{"compound": "BiCrTi5V", "space_group": "#160", "method": "DFT (r2SCAN)", "average volume per atom [Å³ per atom]": 17.1}
{"compound": "B2CuO4", "space_group": "#82", "measured": "B2CuO4 (I-42d): volume = 8.90 Å³/atom (diffraction)", "method": "r2SCAN+U", "average volume per atom [Å³ per atom]": 8.2}
{"compound": "Ag2BiGeO5", "space_group": "#14", "method": "r2SCAN+rVV10", "average volume per atom [Å³ per atom]": 14.6}
{"compound": "YFeBC", "space_group": "Pmc21", "method": "DFT (r2SCAN)", "average volume per atom [Å³ per atom]": 13.1}